Calculated properties

vdW-DF2 predicts that Rh2CdSn (Fm-3m) (at 2.5 GPa) has an atomic volume of 18.2 Å³/atom.
PET-OMAD-S (machine-learned potential) predicts that InGa2B2P5 (I-4m2) (+1% biaxial strain in the (001) plane) has an atomic volume of 17.4 Å³/atom.
GGA-PBE predicts that In3B3P5As (P3m1) (+1% uniaxial strain along [0001]) has an atomic volume of 19.0 Å³/atom.
revTPSS gives CaCdAsBr (Pmm2) (at 2 GPa) an atomic volume of 24.6 Å³/atom.
PET-OMAD-S (machine-learned potential) gives WMo3N4 (P-6m2) an atomic volume of 9.9 Å³/atom.
DFT-LDA gives zinc-blende aluminum antimonide an atomic volume of 28.8 Å³/atom. Experimentally, it has a volume of 28.86 Å³/atom (diffraction).
PET-OMat-S (machine-learned potential) gives barium indium niobate (P4/mmm) (at 12 GPa) an atomic volume of 13.9 Å³/atom.
PET-OMat-S (machine-learned potential) gives SbFeO3 (R3c) (+0.5% biaxial strain in the (0001) plane) an atomic volume of 13.8 Å³/atom.
PBEsol+D3 gives zinc-blende silicon carbide (+1% biaxial strain in the (001) plane) an atomic volume of 10.5 Å³/atom. Experiment gives unstrained SiC (F-43m) a volume of 10.35 Å³/atom (diffraction).
GGA-PBEsol predicts that RuNiAl4 (I4/mmm) (-1.5% biaxial strain in the (001) plane) has an atomic volume of 15.5 Å³/atom.
GGA-PBE gives Li2TbFe9 (R-3m) an atomic volume of 13.6 Å³/atom.
r²SCAN predicts that ZrTaSi2 (P4/mmm) has an atomic volume of 18.1 Å³/atom.